| formula | space group | experiment | method | result |
|---|---|---|---|---|
| ScNb4Mn5 | P4/mmm, no. 123 | - | r2SCAN meta-GGA | energy of formation 0.05 eV/atom |
| La2IrAl3 | R-3m, no. 166 | - | r2SCAN meta-GGA | shear modulus 50.7 GPa; Young's modulus 129 GPa; Poisson ratio 0.27; density 7.36 g/cm³; hydrostatic bulk modulus 94.4 GPa; universal anisotropy index 0.12 |
| SrNiZnGa | R3m, no. 160 | - | r2SCAN meta-GGA | colour CIELAB (L*) 76; colour CIELAB (a*) 3; colour CIELAB (b*) 1; colour CIELAB (C*) 3 |
| Cr3Pt12In | P4/mmm, no. 123 | - | r2SCAN meta-GGA | electrons per atom (filled shells, In 5p) 2.1; band centre from the Fermi level (filled shells, In 5p) -4.83 eV |
| SrCrN2 | P21/c | - | r2SCAN meta-GGA | field gradient Vzz (Sr) -6.52 ×10²¹ V/m²; field gradient's asymmetry (Sr) 0.42; quadrupole coupling size (Sr) 48.1 MHz; highest NQR line (Sr) 7.90 MHz; field gradient Vzz (Cr) -2.93 ×10²¹ V/m²; field gradient's asymmetry (Cr) 0.85 |
| Cr2SeS2 | Immm, no. 71 | - | r2SCAN meta-GGA | elastic constant (C11) 163 GPa; elastic constant (C12) 31.0 GPa; elastic constant (C13) 58.3 GPa; elastic constant (C22) 205 GPa; elastic constant (C23) 33.6 GPa; elastic constant (C33) 120 GPa |
| Li8La7Ge10 | Cmmm, no. 65 | - | r2SCAN meta-GGA | bulk modulus 60 GPa |
| Cr2TaO6 | P-31m, no. 162 | - | r²SCAN+U | site moments (Cr) 2.15 μB; site moments (Ta) 0.06 μB; site moments (O) -0.05 μB |
| RbLi2BN2 | I4/mmm, no. 139 | - | r2SCAN meta-GGA | energy above hull 4 meV/atom; cohesive energy 4.08 eV/atom; density 3.07 g/cm³ |
| Ca2Mg3In2 | C2/m, no. 12 | - | r2SCAN meta-GGA | mean Bader charge (Ca) 1.33 e; mean Bader charge (Mg) 0.85 e; mean Bader charge (In) -2.61 e |
| Cs | Cmcm | Cs (Im-3m): volume = 110.45 Å³/atom (5 K, diffraction) | r2SCAN meta-GGA | volume 124.5 Å³/atom |
| BaCaHg2F8 | I-4m2, no. 119 | - | r2SCAN meta-GGA | energy of formation -2.88 eV/atom |
| luzonite Cu3AsS4 | - | Cu3AsS4 (phase not stated): longitudinal speed of sound = 5.5 km/s (298 K, ultrasound), transverse speed of sound = 3.3 km/s (298 K, ultrasound) | r2SCAN meta-GGA | bulk over shear modulus 2.30; longitudinal sound speed 5.36 km/s; transverse sound speed 2.81 km/s; mean sound speed 3.15 km/s; Debye temperature 357 K; minimum lattice thermal conductivity 0.89 W/(m K) |
| Y6Ru2Cu | Immm | - | r2SCAN meta-GGA | permittivity at 633 nm (ε1) -0.23; permittivity at 633 nm (ε2) 22 |
| PuScSn6 | P4/mmm, no. 123 | - | r2SCAN meta-GGA | net moment 0.00 μB/atom |
| La2Pd3ZnSi4 | P-4m2, no. 115 | - | r2SCAN meta-GGA | field gradient Vzz (La) 5.22 ×10²¹ V/m²; field gradient's asymmetry (La) 0.59; quadrupole coupling size (La) 26.0 MHz; highest NQR line (La) 5.37 MHz; field gradient Vzz (Zn) -2.80 ×10²¹ V/m²; field gradient's asymmetry (Zn) 0.00 |
| ZnMnGa4S8 | P-4, no. 81 | - | r2SCAN meta-GGA | elastic constant (C11) 68.5 GPa; elastic constant (C12) 32.4 GPa; elastic constant (C13) 38.8 GPa; elastic constant (C33) 74.9 GPa; elastic constant (C44) 40.3 GPa; elastic constant (C66) 37.1 GPa |
| K2SeF6 | P-3m1 | - | r2SCAN meta-GGA | volume 14.9 Å³/atom |
| vacancy-ordered double perovskite rubidium hexabromopalladate | Fm-3m, no. 225 | - | r²SCAN+rVV10 | distance to the next valence band 0.00 eV |
| Pd2Au2Zn3 | C2/m, no. 12 | - | r2SCAN meta-GGA | interband ε2 (3 eV) 8.3; interband ε2 (5 eV) 5.4 |
| NbNi15Sb4 | P4/mmm | - | r2SCAN meta-GGA | net spin moment (with spin-orbit coupling) 1.64 μB per formula unit |
| Y3Ru2Ga | P4/mmm, no. 123 | - | r2SCAN meta-GGA | states at the Fermi level 0.52 per eV per atom |
| RbCaPuCl6 | P-31c, no. 163 | - | r²SCAN+rVV10 | nearest neighbours (Ca–Cl) 2.73 Å; nearest neighbours (Pu–Cl) 2.73 Å; nearest neighbours (Rb–Cl) 3.24 Å |
| AgCuRe2O8 | C2/m, no. 12 | - | r²SCAN+rVV10 | electrons per atom (filled shells, Ag 4d) 9.8; band centre from the valence band top (filled shells, Ag 4d) -3.74 eV; electrons per atom (filled shells, Cu 3d) 9.6; band centre from the valence band top (filled shells, Cu 3d) -1.00 eV; electrons per atom (filled shells, Re 5d) 3.9; band centre from the valence band top (filled shells, Re 5d) -7.26 eV |